Computed values

rSCAN predicts that zincblende GaBi in F-43m (P = 4 GPa) (remark: doubtful) has a density of states within about 0.2 eV of the Fermi level of 0.042 states/eV per atom.
HSE06@PBE gives Si2GeN4 in P1 (+0.5% [010] uniaxial strain) a calculated band gap of 5.21 eV.
DFT-PBE predicts that W2Ag in Fmmm (-1.5% [100] uniaxial strain) has a volume of 16.6 Å³ per atom.
DFT-PBE gives Li2IrOsO6 in R-3 (-1% biaxial strain in the (0001) plane) a density of states within about 0.2 eV of the Fermi level of 0.440 states/eV per atom, an energy relative to the unstrained cell of 1.536 meV/atom and a mean in-plane stress, positive in tension of -2.233 GPa.
DFT-r2SCAN predicts that Ti2Nb3N5 in P-6m2 has a volume of 10.6 Å³ per atom.
SevenNet-l3i5 (machine-learned potential) predicts that MnCoPd3Ni3 in P-4m2 has a bulk modulus of 178 GPa.
DFT-PBEsol gives SrZnH2F2 in Cmmm a calculated smallest direct gap of 0.655 eV.
DFT-PBE gives α-LiAlO2 (+2.4% (0001) biaxial strain, out-of-plane dimension fixed) an energy relative to the unstrained cell of 13.51 meV/atom and a mean in-plane stress, positive in tension of 10.36 GPa.
PBEsol+D3(BJ) gives ordered Hg0.5Cd0.5Se in P3m1 (P = 2 GPa) a volume of 26.9 Å³ per atom.
DFT-PBE gives GaSr2VO6 in P4/mmm a volume of 11.9 Å³ per atom.
DFT-PBE predicts that monoclinic In2Ge2O7 (+0.8% [100] uniaxial strain) has a lattice constant a of 6.810 Å, a lattice constant b of 8.919 Å, a lattice constant c of 4.996 Å, a density of 5.464 g/cm³, a mean distance to the nearest neighbour of 1.837 Å and a shortest distance from In to its first shell of neighbours of 2.145 Å. Experiment gives In2Ge2O7 (C2/m) a = 6.647, b = 8.773, c = 4.918 Å (300 K, X-ray diffraction, on the paper's own axes).
SevenNet-l3i5 (machine-learned potential) gives HfTa3NbC5 in I4mm ((100) in-plane biaxial strain of +1.5%) an energy relative to the unstrained cell of 8.505 meV/atom and a mean in-plane stress, positive in tension of 7.733 GPa.
SevenNet-0 (machine-learned potential) gives InGa3P2Sb2 in R3m a lowest optical phonon at the zone centre (negative if imaginary) of 34.99 cm⁻¹.
DFT-PBE gives monoclinic ZrO2 in P2_1/c ((001) in-plane biaxial strain of +2.25%) a longest distance from O to its first shell of neighbours of 2.345 Å and a strain normal to the (001) plane of -1.868 %.
DFT-PBE gives MnFeP2O6 in Cm a net moment of 0.93 μB per atom.
DFT-r2SCAN predicts that Ti3MoCN in Imm2 (-3% uniaxial strain along [010]) has a density of states within about 0.2 eV of the Fermi level of 0.545 states/eV per atom, an energy relative to the unstrained cell of 12.78 meV/atom and a uniaxial stress, positive in tension of -9.866 GPa.